{"formula": "Sc3O5", "sg": "P-1", "xc": "r²SCAN", "largest atomic magnetic moment [Bohr magnetons]": 0.33, "saturation magnetisation μ_0M_s [T]": 0.00, "energy advantage of parallel spin alignment over the best alternative arrangement [meV per magnetic atom]": -1}
{"formula": "BaGeO2", "sg": "P1", "xc": "r²SCAN", "total magnetic moment per atom [μB/atom]": 0.00}
{"formula": "NiAu4S3", "sg": "P2", "xc": "r2SCAN+rVV10", "atomic volume [Å³ per atom]": 19.6}
{"formula": "(110)-oriented L21 Fe2CrGa surface", "sg": "Fm-3m", "xc": "GGA-PBEsol", "surface energy σ [J/m^2]": 2.35}
{"formula": "Nd6Fe2Ga", "sg": "Immm", "xc": "r²SCAN", "remark": "4f moments left out", "total magnetic moment per atom [μB/atom]": 0.00}
{"formula": "ordered Sr0.5Ca0.5AuAs", "sg": "Pmma", "case": "start: HSE06", "xc": "G₀W₀@HSE06 with spin-orbit coupling", "energy margin of the class assignment at the G0W0 level [eV]": 0.65, "E_inv (G0W0, negative for inverted bands) [eV]": -0.65, "lasting inversion energy from one-shot GW [eV]": -0.65}
{"formula": "CaF2", "sg": "P-62m", "xc": "r²SCAN", "atomic volume [Å³ per atom]": 12.1, "lab value": "CaF2 (Fm-3m): volume = 13.50 Å³/atom (100 K, diffraction)"}
{"formula": "BaNi2Fe2N4", "sg": "C2/c", "xc": "r²SCAN", "theoretical band gap [eV]": 0.00}
{"formula": "Ag2MnSnTe4", "sg": "I-42m", "xc": "r2SCAN+rVV10", "formation energy from the elements [eV/atom]": -0.22}
{"formula": "CdSnMo2O6", "sg": "R3", "xc": "r2SCAN+U", "largest atomic magnetic moment [Bohr magnetons]": 1.80, "saturation magnetisation μ_0M_s [T]": 0.00, "energy advantage of parallel spin alignment over the best alternative arrangement [meV per magnetic atom]": -5}
{"formula": "NaZnAl2N3", "sg": "Pbca", "xc": "r2SCAN+rVV10", "theoretical density [g/cm^3]": 3.83, "energy relative to competing phases [meV atom⁻¹]": 28, "energy of cohesion [eV/atom]": 4.52}
{"formula": "Mn4NiIr2Ga", "sg": "I-4m2", "case": "(116) surface", "xc": "r²SCAN", "surface energy σ [J/m^2]": 1.99}
{"formula": "NiTi2V2N3", "sg": "P2_1/m", "xc": "r²SCAN", "total magnetic moment per atom [μB/atom]": 0.00}
{"formula": "Mg2O(CN2)", "sg": "P6_3/mmc", "xc": "r2SCAN+rVV10", "total magnetic moment per atom [μB/atom]": 0.00}
{"formula": "MnFeSi2", "sg": "P21", "case": "no spin", "xc": "r²SCAN", "theoretical density [g/cm^3]": 6.38, "energy of cohesion [eV/atom]": 4.54, "density of states at the Fermi energy [per eV per atom]": 0.932}
{"formula": "KSbTeSe", "sg": "P2_1/m", "xc": "vdW-DF-cx", "total magnetic moment per atom [μB/atom]": 0.00}
{"formula": "(130)-oriented Nb3Ni2Si3 surface", "sg": "Cmcm", "case": "NM calculation", "xc": "r²SCAN", "surface energy σ [J/m^2]": 2.17}
{"formula": "Co9H7", "sg": "P-31m", "xc": "r²SCAN", "bulk modulus B_0 [GPa]": 174}
{"formula": "SrZr2O5", "sg": "P-62m", "xc": "r²SCAN", "formation energy from the elements [eV/atom]": -3.39}
{"formula": "YbHgO2", "sg": "P2/c", "xc": "HSEsol", "theoretical band gap [eV]": 0.73}
{"formula": "rutile MnF2", "sg": "P42/mnm", "case": "type: fluorite", "xc": "the RPA on a second structure type (on r2SCAN's orbitals)", "RPA energy difference E(fluorite) − E(this structure) [meV atom⁻¹]": 25, "magnitude of the RPA total-energy difference vs. the CaF₂-type phase [meV atom⁻¹]": 25}
{"formula": "FeIr2Be", "sg": "Fm-3m", "case": "(100) surface", "xc": "r²SCAN", "surface energy σ [J/m^2]": 2.85}
{"formula": "Rh3WO8", "sg": "Immm", "xc": "r²SCAN", "theoretical density [g/cm^3]": 8.01, "energy relative to competing phases [meV atom⁻¹]": 7, "energy of cohesion [eV/atom]": 5.30, "density of states at the Fermi energy [per eV per atom]": 0.13}
{"formula": "CuIn3Te5", "sg": "P1", "xc": "r2SCAN+rVV10", "theoretical density [g/cm^3]": 5.84, "energy relative to competing phases [meV atom⁻¹]": 5, "energy of cohesion [eV/atom]": 3.11, "lab value": "CuIn3Te5 (sphalerite, F-43m): density = 5.94 g/cm³ (directly measured, not X-ray)"}